Computed values

Crystal  Space group  Case  Method  Remark  Result  experiment
quadruple perovskite Al4Mn3YO12  -  -  SevenNet-0 (machine-learned potential)  not the ground state  volume 9.5 Å³ per atom  -
Zr2PdNi3Al2  P3m1  Sn substituting for Al (next to 3 Ni and 3 Pd), 1 in 8  DFT-HSE06  doubtful: it includes the strain energy of another functional's geometry  substitution energy 0.44 eV  -
hedyphane (Pb3Ca2As3O12Cl)  -  -  MACE-MPA-0 (machine-learned potential)  -  formation energy -1.90 eV per atom  -
V-W-Sn compound VWSn  I4/mmm, #139  Ta(V), 1 in 10  r2SCAN+D3(BJ)-ATM  -  substitution energy 0.34 eV  -
La-Au-Ga compound LaAuGa5  P4/mmm, #123  La(Ga)^{0} (12-fold site), 28-atom cell  DFT-PBEsol  -  density of states within about 0.4 eV of the Fermi level 0.403 states/eV per atom  -
Ti2Ge  P-62m  (10-10) surface, 6.0 Å film  r2SCAN+SOC  doubtful: it includes the strain energy of another functional's geometry  surface energy 2.32 J/m²  -
rubidium palladium oxide Rb2PdO2  Immm, #71  (010) surface, 9.2 Å film  r2SCAN+D3(BJ)-ATM  -  surface energy 1.12 J/m²  -
Pd-Au compound Pd3Au8  C2/m, #12  (001) surface, 9.9 Å film  DFT-r2SCAN  -  surface energy 1.47 J/m²  -
Cu2SiS3  Cmc21, #36  (110) surface, 10.9 Å film  r2SCAN+D4  -  computed smallest direct gap 1.832 eV  bulk Cu2SiS3 (Cc): band gap 2.56 eV (powder)
ZrPo  P63/mmc, #194  (10-10) surface, 16.3 Å film  BEEF-vdW  doubtful: it includes the strain energy of another functional's geometry  surface energy 0.63 J/m²  -
Co-Ni-Al compound Co3NiAl3  R3m, #160  -  PET-OMat-S (machine-learned potential)  -  lowest optical phonon at the zone centre (negative if imaginary) 69.20 cm⁻¹  -
Ca2HfPt4Ga3  P-4m2  neutral Hf-on-Pt antisite (site 1 of 3), 30-atom cell, from the pure elements  DFT-PBEsol  -  formation energy 1.66 eV  -